| crystal | symmetry | case | theory | remark | highest zone-center phonon [cm-1] | experimental value |
|---|---|---|---|---|---|---|
| tetragonal InAl4N4As | I-4, tetragonal | - | PET-OMAD-S+D3(BJ) (machine-learned potential) | without LO-TO splitting | 673 | - |
| trigonal CaSbAsO6 | P312, trigonal | - | MACE-MPA-0 (machine-learned potential) | without LO-TO splitting | 668 | - |
| tetragonal Co2CuAl | P4/mmm, tetragonal | - | EAM (force field) | without LO-TO splitting | 320 | - |
| NaNCO | R3m | at 8 GPa | GGA-PBEsol | without LO-TO splitting | 2350 | - |
| orthorhombic PbHfSe3 | Amm2, orthorhombic | - | PET-MAD-S 1.6 (machine-learned potential) | without LO-TO splitting | 214 | - |
| Li2CP2 | I4/mmm | - | MACE-MPA-0 (machine-learned potential) | doubtful: it relaxed to a cell whose proportions differ from the given one's by over 8%; without LO-TO splitting | 1135 | - |
| Sc6MoO12 | R-3 | - | PET-OMAD-S (machine-learned potential) | without LO-TO splitting | 798 | - |
| cubic NbCo4Al | F-43m, cubic | - | GGA-PBEsol | without LO-TO splitting | 408 | - |
| monoclinic TaRh | P2_1/m, monoclinic | - | BEEF-vdW | without LO-TO splitting | 203 | - |
| tetragonal MgMnSi | P4/nmm, tetragonal | - | GGA-PBEsol | without LO-TO splitting | 383 | - |
| tetragonal Ti2Ru2In | P4/mbm, tetragonal | - | PET-OMat-S (machine-learned potential) | without LO-TO splitting | 285 | - |
| HfInTe2 | R-3m | - | PET-OMat-S (machine-learned potential) | without LO-TO splitting | 191 | - |
| orthorhombic Y2VCo2 | Immm, orthorhombic | - | PET-OMat-S (machine-learned potential) | without LO-TO splitting | 228 | - |
| tetragonal Ba3SrTi4O10 | I4/mmm, tetragonal | - | GGA-PBEsol | without LO-TO splitting | 673 | - |
| monoclinic Pb3Zn2CdS3Se3 | Cm, monoclinic | - | MACE-MPA-0 (machine-learned potential) | without LO-TO splitting | 271 | - |
| Pt5PbP | P4/mmm | - | GAM | without LO-TO splitting | 343 | - |
| orthorhombic Ta5Mo | Cmmm, orthorhombic | - | MACE-MPA-0 (machine-learned potential) | without LO-TO splitting | 184 | - |
| orthorhombic carbon dioxide | Pbcn, orthorhombic | P = 1.5 GPa | r²SCAN+D3(BJ) | without LO-TO splitting | 2411 | CO2 (alpha-CO2 (cubic), Pa-3): highest zone-centre phonon = 2344 cm⁻¹ (film, 65 K, infrared transmission spectroscopy) |
| triclinic C20H10N2 | P-1, triclinic | P = 4.5 GPa | r²SCAN+D3(BJ) | without LO-TO splitting | 3273 | - |
| Ta2Cr | I4/mmm | - | HSEsol+SOC | without LO-TO splitting | 266 | - |
| trigonal LaYCN2O2 | P3m1, trigonal | - | SevenNet-0 (machine-learned potential) | without LO-TO splitting | 2124 | - |
| half-Heusler YNiBi | - | (001) plane strained biaxially by +2% | optB88-vdW | without LO-TO splitting | 173 | - |
| trigonal ZrNb3C2P2 | P3m1, trigonal | - | MACE-MPA-0 (machine-learned potential) | without LO-TO splitting | 520 | - |
| MgPd2Ag | F-43m | - | EAM (force field) | without LO-TO splitting | 312 | - |